Computed values

Calculations on RhYTe in F-43m, #216 with MACE-MPA-0+D3(BJ) (machine-learned potential) yield a volume of 22.4 Å³ per atom.
With PET-MAD-S 1.6 (machine-learned potential), we obtain for Sn2Nb in Fddd, #70 a volume of 22.4 Å³ per atom. Experiment gives it a volume of 22.19 Å³/atom (diffraction).
With DFT-PBEsol, we obtain for Ga8P4AsNSb2 in Cm a volume of 21.0 Å³ per atom.
Calculations on NiPtCo2Fe2 in P-3m1, #164 with DFT-PBEsol yield a volume of 11.6 Å³ per atom.
With SOGGA, we obtain for Ru3Ta in P6_3/mmc, #194 a volume of 14.2 Å³ per atom.
With DFT-HSE06, we obtain for Ga3NP2 in Imm2 a volume of 16.9 Å³ per atom.
Calculations on CaB2C2 in I4/mcm, #140 with DFT-HSE06 yield a volume of 10.6 Å³ per atom.
With DFT-r2SCAN, we obtain for Rb5AuO2Te in P4/mmm a volume of 33.9 Å³ per atom.